Calculated properties

Y<sub>2</sub>Cu<sub>4</sub>As<sub>5</sub> (I4/mmm), +1.6% strain applied along the [110] axis by PET-MAD-S 1.6 (machine-learned potential) → volume 17.8 Å³/atom
ordered Ge<sub>1.75</sub>Si<sub>0.25</sub>C (P3m1) by PBEsol → volume 14.9 Å³/atom
LaAu<sub>2</sub>Cu<sub>2</sub> (I4/mmm) by AM05 → volume 19.0 Å³/atom
Bi2InO4F (C2/m), -1.6% biaxial strain in the (001) plane by MACE-MPA-0 (machine-learned potential) → volume 14.2 Å³/atom
MoTlOF2 (P4/mmm) by SevenNet-l3i5 (machine-learned potential) → volume 16.2 Å³/atom
hexagonal close-packed Ta by spline MEAM (force field) → volume 19.4 Å³/atom; vs measured: Ta (P-421m): volume = 18.41 Å³/atom (diffraction)
Sc4CoRh5Sn4 (Pm) by PBEsol → volume 17.5 Å³/atom
Ru₂RhAgAl₆ (#38) by HSE06 → volume 14.0 Å³/atom